Simulation summary

GaAl3N4 (Cm); GGA-PBEsol; lattice parameter a 11.45 angstrom; b-axis lattice constant 3.130 angstrom; length of lattice vector c 5.417 angstrom; density 4.013 g/cm³; mean distance to the closest neighbouring atom 1.898 angstrom; ∠(a, c) of the conventional cell 118.2 °
hexagonal ordered Mg₀.₅Zn₀.₅ (P6̄m2), -0.75% (0001) biaxial strain; LDA; lattice parameter a 2.975 angstrom; length of lattice vector c 4.394 angstrom; density 4.421 g/cm³; mean distance to the closest neighbouring atom 2.789 angstrom; shortest Zn–X distance (X in the first shell) 2.789 angstrom; distance from Zn to its farthest first-shell neighbor 2.975 angstrom
Ti5NiBSi2 (Amm2), +1% biaxial strain in the (001) plane; GGA-PBEsol; lattice parameter a 3.358 angstrom; b-axis lattice constant 11.38 angstrom; length of lattice vector c 6.422 angstrom; density 4.939 g/cm³; mean distance to the closest neighbouring atom 2.388 angstrom; shortest B–X distance (X in the first shell) 2.121 angstrom
Gd2Pt3Pd4In16 (Cmmm); PBE+U; lattice parameter a 12.25 angstrom; b-axis lattice constant 20.38 angstrom; length of lattice vector c 4.521 angstrom
hexagonal yttrium manganese iron oxide (Y₂MnFeO₆) (P6̄m2), under 16 GPa pressure; GGA-PBEsol (remark: not the ground state); lattice parameter a 3.461 angstrom; length of lattice vector c 10.83 angstrom; density 5.688 g/cm³; mean distance to the closest neighbouring atom 1.916 angstrom; shortest Fe–X distance (X in the first shell) 1.782 angstrom; distance from Fe to its farthest first-shell neighbor 1.998 angstrom
Ruddlesden-Popper Ba2PbO4 (I4/mmm); GGA-PBE; lattice parameter a 4.388 angstrom; length of lattice vector c 13.30 angstrom; density 7.082 g/cm³; mean distance to the closest neighbouring atom 2.290 angstrom; vs experiment: a = 4.305, c = 13.273 Å, density 7.34 g/cm³ (tetragonal)
beta-tellurium trioxide; GGA-PBE (remark: doubtful); lattice parameter a 5.050 angstrom; length of lattice vector c 13.23 angstrom; mean distance to the closest neighbouring atom 1.952 angstrom; vs experiment: a = 4.9, c = 13.02 Å (powder X-ray diffraction)
orthorhombic B₂NP (Pmm2); PBE+D3(BJ); lattice parameter a 2.826 angstrom; b-axis lattice constant 6.702 angstrom; length of lattice vector c 5.035 angstrom; density 2.320 g/cm³; mean distance to the closest neighbouring atom 1.557 angstrom
NbTaP2 (P-6m2), -2% uniaxial strain along [1-100]; GGA-PBE; lattice parameter a 3.280 angstrom; length of lattice vector c 6.713 angstrom; density 8.806 g/cm³; mean distance to the closest neighbouring atom 2.533 angstrom; shortest Ta–X distance (X in the first shell) 2.533 angstrom; distance from Ta to its farthest first-shell neighbor 2.543 angstrom
tetragonal lead bismuth vanadium oxide (Pb₂BiVO₆) (P4/mmm), under 4 GPa pressure; GGA-PBEsol (remark: not the ground state); lattice parameter a 4.115 angstrom; length of lattice vector c 8.042 angstrom; density 9.393 g/cm³; mean distance to the closest neighbouring atom 2.103 angstrom; shortest Bi–X distance (X in the first shell) 2.058 angstrom; distance from Bi to its farthest first-shell neighbor 2.229 angstrom
trigonal Mo₂S₂SeTe (P3m1), +1% (0001) biaxial strain; rVV10; lattice parameter a 3.377 angstrom; length of lattice vector c 13.01 angstrom; density 5.978 g/cm³; mean distance to the closest neighbouring atom 2.529 angstrom; shortest Se–X distance (X in the first shell) 2.581 angstrom; distance from Se to its farthest first-shell neighbor 2.581 angstrom
monoclinic H₂CdSiO₄ (Pm); GGA-PBEsol; lattice parameter a 4.515 angstrom; b-axis lattice constant 2.888 angstrom; length of lattice vector c 5.040 angstrom; density 5.222 g/cm³; mean distance to the closest neighbouring atom 1.386 angstrom; ∠(a, c) of the conventional cell 92.39 °
Sb₈Se₆Te₅S, 2D form; LDA; lattice parameter a 4.046 angstrom; b-axis lattice constant 11.29 angstrom; mean distance to the closest neighbouring atom 2.735 angstrom; thickness d from the bottommost to the topmost atom 11.33 angstrom; shortest Te–X distance (X in the first shell) 2.830 angstrom; distance from Te to its farthest first-shell neighbor 3.277 angstrom
tetragonal LiInO₂ (lithium indium oxide) (I4₁/amd), +1.5% (001) biaxial strain; GGA-PBEsol; lattice parameter a 4.404 angstrom; length of lattice vector c 9.069 angstrom; density 5.806 g/cm³; mean distance to the closest neighbouring atom 2.170 angstrom; shortest Li–X distance (X in the first shell) 2.205 angstrom; distance from Li to its farthest first-shell neighbor 2.376 angstrom; vs experiment: unstrained LiInO2 (I41/amd): a = 4.312, c = 9.342 Å (single crystal, diffraction)
hexagonal indium aluminum sulfide (InAlS₃) (P6₃/mmc); GGA-PBEsol; lattice parameter a 3.937 angstrom; length of lattice vector c 15.21 angstrom; density 3.872 g/cm³; mean distance to the closest neighbouring atom 2.415 angstrom; shortest S–X distance (X in the first shell) 2.273 angstrom; distance from S to its farthest first-shell neighbor 2.649 angstrom
CuAl2B6 (C2/m), -1.2% biaxial strain in the (001) plane; GGA-PBEsol; lattice parameter a 8.155 angstrom; b-axis lattice constant 2.968 angstrom; length of lattice vector c 6.212 angstrom; density 4.054 g/cm³; mean distance to the closest neighbouring atom 1.919 angstrom; shortest Al–X distance (X in the first shell) 2.318 angstrom
BiSbSTe2 (Cm); GGA-PBEsol; lattice parameter a 19.89 angstrom; b-axis lattice constant 4.181 angstrom; length of lattice vector c 7.256 angstrom; density 6.860 g/cm³; mean distance to the closest neighbouring atom 2.894 angstrom; ∠(a, c) of the conventional cell 97.55 °
orthorhombic Al₂GaNAs₂ (Immm), under 2 GPa pressure; GGA-PBEsol; lattice parameter a 2.946 angstrom; b-axis lattice constant 4.980 angstrom; length of lattice vector c 11.87 angstrom; density 5.483 g/cm³; mean distance to the closest neighbouring atom 2.286 angstrom; average distance from the N site to its 6 nearest neighbors 2.165 angstrom
cubic dysprosium manganese germanide (Dy₆Mn₂₃Ge) (Fm3̄m); GGA-PBE; lattice parameter a 12.31 angstrom
Zr2V3Ru (P63/mmc); GGA-PBE; lattice parameter a 5.290 angstrom; length of lattice vector c 8.232 angstrom
cubic lanthanum cobalt zirconium oxide (La₂CoZrO₆) (Fm3̄m); GGA-PBE (remark: not the ground state; doubtful); lattice parameter a 8.088 angstrom; mean distance to the closest neighbouring atom 2.174 angstrom
face-centered cubic platinum; GGA-PBEsol; lattice parameter a 3.916 angstrom; density 21.57 g/cm³; mean distance to the closest neighbouring atom 2.769 angstrom; shortest Pt–X distance (X in the first shell) 2.769 angstrom; distance from Pt to its farthest first-shell neighbor 2.769 angstrom; vs experiment: a = 3.923 Å (cubic, 300 K), density 21.45 g/cm³ (native platinum)
monoclinic ordered Hf₀.₅Zr₀.₅O₂ (Pc), under 12 GPa pressure; r²SCAN; lattice parameter a 4.975 angstrom; b-axis lattice constant 5.189 angstrom; length of lattice vector c 5.060 angstrom; density 8.558 g/cm³; mean distance to the closest neighbouring atom 2.040 angstrom; shortest O–X distance (X in the first shell) 2.005 angstrom
tetragonal zirconium molybdenum sulfide (ZrMoS₅) (I4mm); GGA-PBEsol; lattice parameter a 6.424 angstrom; length of lattice vector c 11.72 angstrom; density 2.386 g/cm³; mean distance to the closest neighbouring atom 2.276 angstrom; shortest S–X distance (X in the first shell) 2.202 angstrom; distance from S to its farthest first-shell neighbor 2.434 angstrom